Computed values

At the PET-MAD-S 1.6 (machine-learned potential) level, rock-salt CsF [Fm3̄m] (biaxial ε∥ = +0.75%, (001) plane) shows an average volume per atom of 27.6 Å³ per atom. Measurements on unstrained CsF (Fm-3m) find a volume of 27.11 Å³/atom (diffraction).
At the HISS level, InBAl₂Sb₄ [I4̄] shows an average volume per atom of 26.9 Å³ per atom.
According to PET-OMAD-S (machine-learned potential), SnZn₄Te₂Se₃ [Cm] has an average volume per atom of 26.2 Å³ per atom.
According to LDA, NiAs-type AlP [P6₃/mmc] (at 2 gigapascals) has an average volume per atom of 15.3 Å³ per atom.
At the r²SCAN level, Cu₅Ge [R32] (biaxial ε∥ = +0.8%, (0001) plane) shows an average volume per atom of 12.1 Å³ per atom.
At the r2SCAN+D3(BJ)-ATM+SOC level, Ta₃W₆NbMo₂ [Immm] shows an average volume per atom of 16.3 Å³ per atom.
At the HISS level, Nb2C [P-3m1] shows an average volume per atom of 13.8 Å³ per atom.
At the GGA-PBEsol level, Ba₃Zn₂P₄ [C2/m] shows an average volume per atom of 24.8 Å³ per atom.
At the GGA-PBEsol level, Cu₂AgZn [P4mm] shows an average volume per atom of 13.2 Å³ per atom.
According to PBEsol+U, pyrite FeS₂ [Pa3̄] (at 10 gigapascals) has an average volume per atom of 12.2 Å³ per atom. Experimentally, FeS2 (Pa-3) at ambient pressure has a volume of 13.25 Å³/atom (295 K, diffraction).
According to LDA, B₂CO [I4̄2d] has an average volume per atom of 6.2 Å³ per atom.
At the r²SCAN level, TaPtGe [P2₁/m] shows an average volume per atom of 16.2 Å³ per atom.
At the r2SCAN+rVV10 level, ZrHf₂S₂Se₄ [C2/m] shows an average volume per atom of 24.5 Å³ per atom.
At the optB86b-vdW level, TiNbSe₄ [P3̄m1] shows an average volume per atom of 21.5 Å³ per atom.
At the PET-MAD-S 1.6 (machine-learned potential) level, GaAlSSe₂ [Cc] (biaxial ε∥ = -3%, (001) plane) shows an average volume per atom of 23.0 Å³ per atom.
According to r2SCAN+D3(BJ), TiCuB [Cmcm] (biaxial ε∥ = -2.25%, (001) plane) has an average volume per atom of 10.3 Å³ per atom.